[HSE06 hybrid DFT] RbHgF (#129) (remark: doubtful: it relaxed to a cell whose proportions differ from the given one's by over 8%): calculated electronic band gap = 2.6 eV
[WC] Ga3BP4 (#160): calculated electronic band gap = 0.8 eV
[DD-r2SCANH] Y2SSe2 (Immm), +1.5% biaxial strain in the (100) plane: calculated electronic band gap = 2.3 eV
[HISS+SOC] Hf3RuIn2 (#123): calculated electronic band gap = 0.0 eV
[DFT-LDA] Sr2SCl2 (#164): calculated electronic band gap = 3.6 eV
[r2SCAN+D3(BJ)] Hf3S5Se (Cm): calculated electronic band gap = 1.2 eV [expt.: Hf3S5Se (alloy, P-3m1): band gap = 1.73 eV (300 K, optical absorption edge)]
[optPBE-vdW] PtAu3 (#187): calculated electronic band gap = 0.0 eV
[HSE06 hybrid DFT] RbAlTe2 (#15), on the lattice of CsAlTe2: calculated electronic band gap = 2.6 eV